crystal	symmetry	system	theory	remark	top optical phonon [cm⁻¹]	lab value
CeTeF	P4/nmm	-	SevenNet-l3i5 (machine-learned potential)	without LO-TO splitting	229	-
Al6Te2S	C2/m	-	PET-OMat-S (machine-learned potential)	without LO-TO splitting	339	-
Nb2Ta9	C2/m	-	PET-OMAD-S (machine-learned potential)	without LO-TO splitting	174	-
ordered Au3In0.5Al0.5	P4/mmm	on the lattice of Pt6InAl	DFT (r2SCAN)	without LO-TO splitting	261	-
ordered K0.5Na0.5TaO3	Amm2	at 2.5 GPa	DFT (PBEsol)	without LO-TO splitting	893	-
C5H7I2N5	Pnma	-	SevenNet-0+D3(BJ) (machine-learned potential)	doubtful: it relaxed to a cell whose proportions differ from the given one's by over 8%; without LO-TO splitting	3227	-
LiKSO4	I-4	-	DFT (PBEsol)	without LO-TO splitting	1080	-
Zn2GeO4	R-3	-1% uniaxial strain along [0001]	DFT (r2SCAN)	without LO-TO splitting	800	unstrained Zn2GeO4 (R-3): highest zone-centre phonon 802 cm⁻¹ (micro-Raman)
NbRuCo	P63/mmc	-	hybrid DFT (HSE06)	without LO-TO splitting	270	-
Rb2ZnPo2	Ibam	-	PET-MAD-S 1.6 (machine-learned potential)	without LO-TO splitting	175	-
Sn2Ag8Sb	C2/m	-	MACE-MPA-0 (machine-learned potential)	without LO-TO splitting	154	-
CdHf3C	Cmcm	-	DFT (PBEsol)	without LO-TO splitting	610	-
SnAl4Se8	R3m	-	PET-MAD-S 1.6 (machine-learned potential)	without LO-TO splitting	394	-
Ge4Sn2STe5	P3m1	-	DFT (PBEsol)	without LO-TO splitting	206	-
C8H12O4	P-1	at 8 GPa	rVV10	without LO-TO splitting	3445	-
FeAg2GeSe4	Pmn2_1	-	PET-OMat-S (machine-learned potential)	not the ground state; without LO-TO splitting	244	-
TaTl2KSe4	I-42m	-	DFT (r2SCAN)	without LO-TO splitting	272	-
Al5N2PAs2	R3m	-	MACE-MPA-0 (machine-learned potential)	without LO-TO splitting	701	-
CaCoPtSi2	I-4m2	-	DFT (PBEsol)	without LO-TO splitting	410	-
Zr6AgZn	Pm-3	-	PET-OMat-S (machine-learned potential)	without LO-TO splitting	226	-
ZrTi5VN7	R3m	-	SevenNet-l3i5 (machine-learned potential)	without LO-TO splitting	634	-
Mn2Fe5Co	Imm2	-	MACE-MPA-0 (machine-learned potential)	without LO-TO splitting	199	-
ordered Ca2PBr0.5I0.5	R-3m	-	PET-MAD-S 1.6 (machine-learned potential)	without LO-TO splitting	311	-
CuCo3Ti2	R-3m	-	PET-OMat-S (machine-learned potential)	without LO-TO splitting	394	-